Simulation summary

Compound & Space group & Theory & Remark & V/N [Å3/atom] & expt. \\
\hline
Ti2ScCaBa2O9 & P-3m1 & r2SCAN meta-GGA & - & 12.9 & - \\
AlCoRuHf & Imm2 & DFT (PBEsol) & - & 14.1 & - \\
HfIrCoIn & F-43m & DFT (PBEsol) & - & 15.9 & - \\
Sc5AsSe5 & C2/m & DFT (PBEsol) & - & 21.1 & - \\
Ba4SO3 & P-43m & MACE-MPA-0 (machine-learned potential) & - & 30.3 & - \\
Fe4WMoTi6 & I4/mmm & DFT (PBEsol) & - & 13.4 & - \\
RuV3Te6 & R-3 & r2SCAN meta-GGA & not the ground state & 24.1 & - \\
SnMgGe2O6 & C2/c & HSE06 hybrid DFT & - & 14.6 & - \\
Pt4Se3S & Pm-3m & r2SCAN meta-GGA & - & 17.6 & - \\
TiRh3 & Pmmn & r2SCAN meta-GGA & - & 14.1 & TiRh3 (Pm-3m): volume = 13.96 Å³/atom (diffraction) \\
Ni4Pt3 & R3m & DFT (PBEsol) & - & 12.7 & - \\
CoLaGe3 & I4mm & r²SCAN+rVV10 & - & 18.4 & volume = 18.67 Å³/atom (diffraction) \\
Ga3AlAg4Te8 & P1 & r2SCAN meta-GGA & - & 30.0 & - \\
Ga5Co2La & Immm & SevenNet-l3i5 (machine-learned potential) & - & 17.1 & - \\
Ag3Cu5Rb2Fr6 & Fmmm & DFT (PBEsol) & - & 37.5 & - \\
Ag3Sc2Mg2 & R-3m & r²SCAN+SOC & - & 20.5 & - \\